{"formula": "orthorhombic HfO3Yb", "sg": "Pnma, #62", "xc": "HSE06", "calculated band gap [eV]": 2.41}
{"formula": "tetragonal GeTe2 (germanium ditelluride)", "sg": "I-42d, #122", "xc": "DD-r²SCANH with spin-orbit coupling", "calculated band gap [eV]": 0.75, "experiment": "GeTe2 (phase not stated): optical gap 0.84 eV (film, annealed at 60 °C, partly crystallised, Tauc plot)"}
{"formula": "orthorhombic LiBO2 (lithium metaborate)", "sg": "Pca21, #29", "xc": "DD-r²SCANH", "calculated band gap [eV]": 12.20, "experiment": "LiBO2 (P21/c): optical gap 7.56 eV (vacuum-UV transmission cutoff)"}
{"formula": "orthorhombic Cr3GaS6", "sg": "Imm2, #44", "xc": "r²SCAN", "calculated band gap [eV]": 1.16}
{"formula": "tetragonal Co2H6Sr", "sg": "P4/mmm, #123", "xc": "r²SCAN", "calculated band gap [eV]": 0.00}
{"formula": "triclinic (C12H8Cl)Cl", "sg": "P-1, #2", "xc": "r²SCAN+D4", "calculated band gap [eV]": 2.44}
{"formula": "rhombohedral Fe(OH)3 (iron(III) hydroxide)", "sg": "R3c, #161", "xc": "r²SCAN+rVV10", "calculated band gap [eV]": 1.93}
{"formula": "monoclinic GdI5Zn", "sg": "C2/m, #12", "xc": "r²SCAN+rVV10", "calculated band gap [eV]": 2.44}
{"formula": "Na3BeCl5", "sg": "Fm-3m", "xc": "HSE06", "calculated band gap [eV]": 5.62}
{"formula": "monoclinic I2PdRhSe2", "sg": "C2/m, #12", "xc": "rev-vdW-DF2", "calculated band gap [eV]": 0.00}
{"formula": "monoclinic BaHg2O4Sr", "sg": "P2/m, #10", "xc": "HSEsol", "calculated band gap [eV]": 3.65}
{"formula": "NH4VHCl2", "sg": "P21/m", "xc": "r²SCAN", "calculated band gap [eV]": 2.46}